Calculated properties

## SnSiO₄ in I4̄
r²SCAN results
enthalpy of formation: -2.24 eV/atom

## InAl₂PAs₂ in I4̄m2
GW (G0W0 from PBE) results
calculated Eg (direct): 1.971 eV

## W, -1% isotropic strain within the (111) plane
EAM (force field) results
strain-induced change in total energy: 5.616 meV atom⁻¹
mean in-plane stress (negative in compression): -5.896 GPa

## CaMg2As2 in P-3m1, -0.75% biaxial strain in the (0001) plane
HSE06@PBE results
calculated band-gap energy: 2.01 eV

## wurtzite BP in P63mc
PBEsol on HSE06 bands+SOC results
c-axis hole mobility at 300 K: 1655 cm²/Vs
experimental value: BP (F-43m): hole mobility = 500 cm²/(V s) (1e+18 carriers per cm³, 295 K)

## Ta3AlC in Pm-3m
GGA-PBEsol results
remark: without LO-TO splitting
highest Γ-point phonon frequency: 714 cm-1

## Hf₂CuAl in P4/mmm, at the lattice parameters of Ti₂CuAl
r²SCAN results
C13: 178.3 GPa
C33: 298.8 GPa
C44: 131.7 GPa
free-carrier plasma energy averaged over all directions: 4.769 eV
Drude ħω_p (ab-plane component): 5.237 eV
product of resistivity and electron mean free path, averaged over directions: 12.19 10⁻¹⁶ Ω m²

## CsCl-type RuSi in Pm-3m
GGA-PBEsol results
λe-ph: 0.152
electron MFP at 300 K: 42.47 nm

## WTaCuAl₅ in P4/mmm
MACE-MPA-0 (machine-learned potential) results
remark: without LO-TO splitting
highest Γ-point phonon frequency: 328 cm-1

## CsCl-type LuAu
r²SCAN+SOC results
DOS within ~0.2 eV of EF: 0.458 states/eV per atom
average vF: 7.382 10⁵ m/s

## Li₈Se₃O in Pm3̄m
LAK results
remark: doubtful: it includes the strain energy of another functional's geometry
mixing energy relative to Li₂O and Li₂Se in the Fm3̄m structure: 128.8 meV atom⁻¹

## B1 ScN
r²SCAN results
calculated band-gap energy: 0.33 eV
experimental value: band gap = 0.9 eV

## SiC in P6̄m2, -0.5% isotropic strain within the (0001) plane
rev-vdW-DF2 results
V/N: 13.7 Å³/atom
experimental value: unstrained SiC (R3m): volume = 10.35 Å³/atom (diffraction)

## ScAlN₂ in R3m
PBEsol on HSE06 bands+SOC results
isotropically averaged electron mobility μe at 300 K: 33.85 cm²/Vs
μe in the basal plane at 300 K: 25.85 cm²/Vs
μn (∥ c, T = 300 K): 49.86 cm²/Vs
longitudinal electron mobility (parallel to stress, 300 K): 25.85 cm²/Vs
mean transverse electron mobility (⊥ to the loading axis, 300 K): 37.85 cm²/Vs

## InAuPdCu in P3m1, at the lattice parameters of InAuPdSn
GGA-PBEsol results
ρ(300 K): 16.0 μΩ-cm

## hexagonal La₂O₃, -3.6% axial strain in the [0001] direction
PET-MAD-S 1.6 (machine-learned potential) results
strain-induced change in total energy: 5.281 meV atom⁻¹
axial stress under uniaxial loading (tensile positive): -3.007 GPa